Crystal	Space group	System	Method	Atomic volume [Å^3/atom]	experimental value
zincblende cadmium(II) telluride	-	ε_[110] = -0.8%, uniaxial	r2SCAN	35.2	unstrained CdTe (F-43m): volume 34.01 Å³/atom (diffraction)
Zn4STe3	No. 12	-	PET-OMat-S (machine-learned potential)	22.7	-
CdHe2HfF6	Fm-3m	-	PBEsol	14.9	-
SrNiH6	No. 166	-	rSCAN	9.3	-